Calculated properties

Cd₂ZnSe₃ (cadmium zinc selenide) (I-4m2); Stillinger-Weber (force field); C44 32.02 GPa; νH 0.278; longitudinal sound velocity vl (polycrystalline) 4.159 km s⁻¹; transverse acoustic velocity vT in polycrystalline form 2.306 km s⁻¹; ΘD (elastic) 258.4 K
Ga3N2Sb (P3m1); SevenNet-0 (machine-learned potential) (remark: doubtful: the cell is unstable against strain in DFT); C44 7.64 GPa; νH 0.346; longitudinal sound velocity vl (polycrystalline) 3.677 km s⁻¹; transverse acoustic velocity vT in polycrystalline form 1.782 km s⁻¹; ΘD (elastic) 232.4 K
cubic niobium nitride; DFT (r2SCAN); C44 73.58 GPa; νH 0.328; longitudinal sound velocity vl (polycrystalline) 7.725 km s⁻¹; transverse acoustic velocity vT in polycrystalline form 3.910 km s⁻¹; ΘD (elastic) 591.7 K [experiment: C44 117 GPa (295 K, neutron scattering), Poisson's ratio 0.26 (sound velocity), Debye temperature 363 K (calorimetric, heat capacity); NbN (hexagonal epsilon-NbN, P63/mmc): longitudinal speed of sound 8.77 km/s (ceramic, 300 K, ultrasonic interferometry), transverse speed of sound 4.91 km/s (ceramic, 300 K, ultrasonic interferometry)]
TaPd3 (Pm-3m); rev-vdW-DF2; C44 55.80 GPa; νH 0.381; longitudinal sound velocity vl (polycrystalline) 4.675 km s⁻¹; transverse acoustic velocity vT in polycrystalline form 2.053 km s⁻¹; ΘD (elastic) 277.3 K
TiNbMoN₃ (titanium niobium molybdenum nitride) (P3m1); SevenNet-0 (machine-learned potential); C44 89.53 GPa; νH 0.393; longitudinal sound velocity vl (polycrystalline) 6.112 km s⁻¹; transverse acoustic velocity vT in polycrystalline form 2.570 km s⁻¹; ΘD (elastic) 397.8 K
2H-gallium antimonide; AM05; C44 25.34 GPa; νH 0.243; empirical-model Hv 4.662 GPa; longitudinal sound velocity vl (polycrystalline) 4.090 km s⁻¹; transverse acoustic velocity vT in polycrystalline form 2.384 km s⁻¹; ΘD (elastic) 255.5 K [experiment: GaSb (F-43m): Knoop hardness 450 kgf/mm² (25 g load, orientation-dependent), longitudinal speed of sound 4.26 km/s (298 K), transverse speed of sound 2.52 km/s; GaSb (sphalerite, F-43m): Poisson's ratio 0.3, Debye temperature 265.5 K (from elastic constants, from elastic moduli, at 0 K)]
intermetallic AgCu₂Co (P-6m2); PET-OMat-S (machine-learned potential); C44 33.73 GPa; νH 0.355; longitudinal sound velocity vl (polycrystalline) 4.531 km s⁻¹; transverse acoustic velocity vT in polycrystalline form 2.146 km s⁻¹; ΘD (elastic) 303.8 K
Hg₇Se₂Te₅ (R3m); Stillinger-Weber (force field); C44 13.83 GPa; νH 0.346; longitudinal sound velocity vl (polycrystalline) 2.828 km s⁻¹; transverse acoustic velocity vT in polycrystalline form 1.373 km s⁻¹; ΘD (elastic) 144.6 K
defect chalcopyrite mercury thiogallate (I-4); PET-OMat-S (machine-learned potential); C44 29.86 GPa; νH 0.252; longitudinal sound velocity vl (polycrystalline) 3.740 km s⁻¹; transverse acoustic velocity vT in polycrystalline form 2.154 km s⁻¹; ΘD (elastic) 247.9 K
B2 potassium iodide; MS2; C44 3.94 GPa
DyCeFe₂Si₂ (dysprosium cerium iron silicide) (P4mm); PET-OMat-S (machine-learned potential); C44 26.20 GPa; νH 0.284; longitudinal sound velocity vl (polycrystalline) 4.566 km s⁻¹; transverse acoustic velocity vT in polycrystalline form 2.510 km s⁻¹; ΘD (elastic) 318.8 K
MgZnGe₂O₆ (R3); MACE-MPA-0 (machine-learned potential); C44 48.76 GPa; νH 0.302; longitudinal sound velocity vl (polycrystalline) 6.898 km s⁻¹; transverse acoustic velocity vT in polycrystalline form 3.676 km s⁻¹; ΘD (elastic) 563.7 K
Cd₂In₃GaO₈ (cadmium indium gallium oxide) (R-3m); MACE-MPA-0 (machine-learned potential); C44 41.81 GPa
LiBiSn₂O₆ (lithium bismuth tin oxide) (P4/mmm); MACE-MPA-0 (machine-learned potential); C44 51.39 GPa; νH 0.305; longitudinal sound velocity vl (polycrystalline) 5.930 km s⁻¹; transverse acoustic velocity vT in polycrystalline form 3.140 km s⁻¹; ΘD (elastic) 439.9 K
magnesium tin nitride (P3m1); SevenNet-l3i5 (machine-learned potential); C44 46.12 GPa; νH 0.290; longitudinal sound velocity vl (polycrystalline) 5.978 km s⁻¹; transverse acoustic velocity vT in polycrystalline form 3.253 km s⁻¹; ΘD (elastic) 443.0 K
SrHfP₂ (strontium hafnium phosphide) (R-3m); SevenNet-l3i5 (machine-learned potential); C44 53.53 GPa